r2SCAN+rVV10 run on trigonal Ba5Sb4Te3 (space group P-3m1) finished: formation energy = -1.45 eV/atom
r2SCAN+U run on zeta-V2O5 finished: calculated least direct gap = 2.21 eV; vs measured: V2O5 (Pmmn): smallest direct gap = 2.3 eV (powder, diffuse reflectance)
r2SCANh run on monoclinic Li2GeO3 (space group C2/m) finished: formation energy = -2.15 eV/atom
DFT-r2SCAN run on Sc3CO2 (space group Cmcm) finished: shear modulus = 104 GPa, Young's modulus = 258 GPa